{"formula": "Ag1 Pd2 Pt1", "sg": "R-3m", "xc": "r2SCAN", "theoretical band gap [eV]": 0.00}
{"formula": "Co4 Mn3 Si1", "sg": "Im-3m", "xc": "r2SCAN", "theoretical band gap [eV]": 0.00}
{"formula": "tetragonal BiCoO3", "sg": "P4mm", "xc": "HSE06", "theoretical band gap [eV]": 3.02, "measured": "band gap = 1.7 eV (tetragonal perovskite, powder, soft X-ray emission and absorption)"}
{"formula": "Br1 Ir1 Te1", "sg": "P3m1", "xc": "HSE06", "theoretical band gap [eV]": 2.04}
{"formula": "Hf1 Ru2 Si1", "sg": "Fm-3m", "xc": "HSE06", "theoretical band gap [eV]": 0.84}
{"formula": "B2 Co1 U1", "sg": "Pnma", "xc": "r2SCAN", "theoretical band gap [eV]": 0.00}
{"formula": "Cl3 Cs1 Pb1", "sg": "Imma", "xc": "HSE06", "theoretical band gap [eV]": 3.00}
{"formula": "Nb1 O6 V2", "sg": "P-31m", "xc": "r2SCAN", "theoretical band gap [eV]": 0.00}
{"formula": "Rb3OCl", "sg": "I4/mcm", "xc": "HSE06", "theoretical band gap [eV]": 1.86}
{"formula": "In1 Lu1 N2", "sg": "Pmc2_1", "xc": "HSEsol", "theoretical band gap [eV]": 2.16}
{"formula": "Cu1 Hf2 N3", "sg": "Cmc2_1", "xc": "HSE06", "theoretical band gap [eV]": 2.25}
{"formula": "Br2 Mo1 Nb1 S2", "sg": "Imm2", "xc": "HSE06", "theoretical band gap [eV]": 1.32}
{"formula": "Cs2 F6 Zr1", "sg": "P6_3mc", "xc": "an optimally tuned hybrid with spin-orbit coupling", "theoretical band gap [eV]": 12.30}
{"formula": "As1 Cr2 O8 Sc1", "sg": "Imm2", "xc": "r2SCAN", "theoretical band gap [eV]": 0.00}
{"formula": "F4 Fe1 K1", "sg": "Pmm2", "xc": "PBE", "theoretical band gap [eV]": 0.00}
{"formula": "Cl6 Cs2 Po1", "sg": "Fm-3m", "xc": "HSE06", "theoretical band gap [eV]": 4.03}
{"formula": "Cd5 Cl2 S4", "sg": "Cm", "xc": "r2SCAN+rVV10", "theoretical band gap [eV]": 1.88}
{"formula": "Ba2 F2 Se1", "sg": "P-3m1", "xc": "HSE06", "theoretical band gap [eV]": 3.96}
{"formula": "Bi1 Ca1 I1 O2", "sg": "Cmcm", "xc": "HSE06", "theoretical band gap [eV]": 3.79}
{"formula": "Co4 H1", "sg": "Pm-3m", "xc": "r2SCAN", "theoretical band gap [eV]": 0.00}
{"formula": "ZrOsSe", "sg": "F-43m", "xc": "HSE06", "theoretical band gap [eV]": 0.00}
{"formula": "Al1 Cd2 Li1 O4", "sg": "I-4", "xc": "r2SCANh", "theoretical band gap [eV]": 2.74}
{"formula": "sulvanite-type Cu3VSe4", "xc": "r2SCAN+rVV10", "theoretical band gap [eV]": 0.99}
{"formula": "Ba2LuTaO6", "sg": "Fm-3m", "xc": "r2SCANh", "theoretical band gap [eV]": 4.90}